Computed values

InTe [P63/mmc]
functional: r²SCAN+rVV10
atomic volume: 35.9 Å³/atom
lab value: InTe (Fm-3m): volume 29.22 Å³/atom (diffraction)